formula, space group, case, method, result, expt.
Al1 Ga3 Sb4, #215, [111] axis strained uniaxially by -1.2%, PET-MAD-S 1.6+D3(BJ) (machine-learned potential), atomic volume 28.4 Å^3/atom, -
Ge1 Si3 Sn1, #8, -, PET-OMat-S (machine-learned potential), atomic volume 23.8 Å^3/atom, -
zinc-blende GaN, -, -, vdW-DF-cx, atomic volume 11.7 Å^3/atom, GaN (P63mc): volume 11.52 Å³/atom (diffraction)
S4 Sn1 Tl2 Zn1, #12, -, MACE-MPA-0 (machine-learned potential), bulk modulus B0 24 GPa, -